Calculated properties

TiPt5Cd2 (P4/mmm); anisotropic Eliashberg theory in r2SCAN; T<sub>c</sub> (anisotropic Eliashberg, r2SCAN) 0.0 K
HfNb<sub>5</sub> (P-3m1, #164); anisotropic Eliashberg theory in r2SCAN; T<sub>c</sub> (anisotropic Eliashberg, r2SCAN) 19.5 K
AlLa<sub>3</sub> (Pm-3m, #221); anisotropic Eliashberg theory in r2SCAN; T<sub>c</sub> (anisotropic Eliashberg, r2SCAN) 15.6 K [measured: superconducting temperature 6.06 K (roughly, by heat capacity, on a single crystal)]
Al<sub>3</sub>Mg<sub>2</sub>Ni (P6<sub>3</sub>/mmc, #194); anisotropic Eliashberg theory in r2SCAN; T<sub>c</sub> (anisotropic Eliashberg, r2SCAN) 0.0 K
NaS<sub>4</sub>Sc<sub>3</sub> (R-3m, #166); anisotropic Eliashberg theory in r2SCAN; T<sub>c</sub> (anisotropic Eliashberg, r2SCAN) 4.2 K
GaMgZn (P6<sub>3</sub>mc, #186); anisotropic Eliashberg theory in r2SCAN; T<sub>c</sub> (anisotropic Eliashberg, r2SCAN) 1.8 K
InNb<sub>3</sub>Zr<sub>2</sub> (P4/mmm, #123); anisotropic Eliashberg theory in r2SCAN; T<sub>c</sub> (anisotropic Eliashberg, r2SCAN) 11.2 K
Ni<sub>2</sub>ScSi (P6<sub>3</sub>/mmc, #194); anisotropic Eliashberg theory in r2SCAN; T<sub>c</sub> (anisotropic Eliashberg, r2SCAN) 0.0 K
CN<sub>2</sub>NbTi<sub>2</sub> (R3m, #160); anisotropic Eliashberg theory in r2SCAN; T<sub>c</sub> (anisotropic Eliashberg, r2SCAN) 3.1 K
LiB2C2 (P-3m1); anisotropic Eliashberg theory in r2SCAN; T<sub>c</sub> (anisotropic Eliashberg, r2SCAN) 81.5 K
C<sub>4</sub>LuMo<sub>2</sub>Sc (P-3m1, #164); anisotropic Eliashberg theory in r2SCAN; T<sub>c</sub> (anisotropic Eliashberg, r2SCAN) 35.1 K
As<sub>2</sub>C<sub>2</sub>Th<sub>3</sub>Y (R-3m, #166); anisotropic Eliashberg theory in r2SCAN; T<sub>c</sub> (anisotropic Eliashberg, r2SCAN) 0.6 K